Simulation summary

Ca8AgZn2 (space group C2/m) by r2SCAN => convex hull distance ΔE_hull 34 meV/atom, cohesive energy (E_coh) 2.17 eV/atom, electronic density of states at the Fermi level N(EF) 0.83 per eV per atom, γ_bare 21.4 mJ/(mol K²)
FeSc(AsO4)2 (space group I-4m2) by r2SCAN with spin–orbit coupling => μ_orb of Fe (spins ∥ [110]) 0.016 μ_B, Fe orbital moment for magnetization along the c axis 0.016 μ_B
Cu (111)–α-cristobalite-structured SiO2 (111) interface by r2SCAN+rVV10 (remark: this method failed a lab check: a work of adhesion's change between two substrates) => separation work 0.26 J m-2, work of adhesion (lesser of the work of separation and twice the metal surface energy) 0.26 J m-2, angle of contact 149 ° [expt.: Cu on SiO2: work of adhesion = 0.5 J/m² (1423 K, liquid metal, contact angle)]
Mn2N (space group C2/m) by r2SCAN with spin–orbit coupling => m_orb(Mn) for M ∥ b 0.000 μ_B, orbital moment μL of Mn for spins parallel to [−0.38 0 1] 0.003 μ_B
Hf2BiAs (space group R3m) by r2SCAN => electronic density of states N(EF) with SO coupling 0.07 per eV per atom
Ti2VGe (space group P4/mmm) by r2SCAN with spin–orbit coupling => Ti orbital moment for magnetization along the c axis -0.009 μ_B
melilite-type Ba2MgGe2O7, Ge_Mg defect by r2SCAN with HSE06 band edges (remark: further charges may be stable) => (2+/0) CTL above the VBM 3.79 eV, (2+/0) CTL below the CBM 1.73 eV
HgC4N2H4Cl2 (space group C2/m) by r2SCAN+rVV10 => Cl a-axis RMS displacement at 298 K 0.160 angstrom, rms vibrational amplitude of Cl in the b direction at 298 K 0.185 angstrom, u_rms of Cl along c at 298 K 0.173 angstrom
CaCoRu2B2 (space group Cmmm) by r2SCAN => average net Bader charge per Ca atom 1.32 e, average net Bader charge per Co atom 0.18 e, average net Bader charge per Ru atom -0.36 e, average net Bader charge per B atom -0.39 e
V7Co (space group I4/mmm) by r2SCAN with spin–orbit coupling => Co orbital moment for magnetization along the c axis 0.040 μ_B, Co orbital moment for magnetization along the a axis 0.041 μ_B
HfTaIr (space group Pmmn) by r2SCAN => hafnium electric field gradient (Vzz) -6.27 ×10²¹ V/m², asymmetry parameter of the electric field gradient at Hf 0.19, absolute value of eQV_zz/h at the hafnium nucleus 511 MHz, highest Hf NQR frequency 109 MHz, asymmetry parameter of the electric field gradient at Ta 0.23
Rb3Sb2Br9 (space group P-3m1) by revTPSS => lattice parameter a 7.974 angstrom, cell parameter along the c axis 9.754 angstrom [expt.: a = 7.939, c = 9.718 Å (diffraction)]
V14MoRh (space group P4/mmm) by r2SCAN => G-modulus 51.2 GPa, E-modulus 141 GPa, universal anisotropy 0.99
CuHg2BS4 (space group I-4) by r2SCAN => absolute value of eQV_zz/h at the boron nucleus 0.041 MHz, highest B NQR frequency 0.021 MHz
cubic InP (100) with a tetragonal TiGa3 (001) overlayer by r2SCAN+rVV10 (remark: this method failed a lab check: work of separation) => ideal work of separation (W_sep) 2.15 J m-2
SrIrIn3 (space group Pnma), Ir-193 Mossbauer data by r2SCAN => Ir Mössbauer ΔEQ 0.62 mm/s, iridium electric field gradient (Vzz) 3.50 ×10²¹ V/m², asymmetry parameter of the electric field gradient at Ir 0.98
FeNi12In3 (space group P4/mmm) by r2SCAN with spin–orbit coupling => Fe orbital moment for magnetization along the c axis 0.052 μ_B, Fe orbital moment for magnetization along the a axis 0.049 μ_B
NiPt5 (space group C2/m) by r2SCAN => asymmetry parameter of the electric field gradient at Ni 0.02
Mn2SnF6 (space group C2/m) by r2SCAN with spin–orbit coupling => orbital moment μL of Mn for spins parallel to [1 −0.47 0.93] 0.002 μ_B, orbital moment μL of Mn for spins parallel to [−0.10 0.69 1] 0.002 μ_B
TaCo2Pd (space group P4/mmm) by r2SCAN with spin–orbit coupling => magneto-crystalline anisotropy energy density K_MCA 0.34 MJ/m³, magnetocrystalline anisotropy energy 0.055 meV per magnetic atom
BaAg2O2 (space group I41/amd), Ag_Ba defect, host decomposition products as atomic reservoirs by r2SCAN with HSE06 band edges (remark: further charges may be stable) => energy of defect formation with the Fermi level at the gap centre 0.42 eV
ordered Ba0.5Sr0.5ZnOSe (space group P3m1), v_Sr defect by r2SCAN with HSE06 band edges (remark: further charges may be stable) => emission linewidth at room temperature for electron capture by the -1 charge state 0.44 eV
Cs2NbI2Br4 (space group I4/mmm) by r2SCAN+rVV10 => average net Bader charge per Cs atom 0.85 e, average net Bader charge per Nb atom 1.88 e, average net Bader charge per I atom -0.55 e, average net Bader charge per Br atom -0.62 e
YAlTeO6 (space group P-31c), hole carriers by HSE06 with spin–orbit coupling => maximum PF/τ at room temperature 20 ×10¹⁰ W/(m K² s), maximum PF/τ at 600 K 29 ×10¹⁰ W/(m K² s), maximum PF/τ at 900 K 32 ×10¹⁰ W/(m K² s)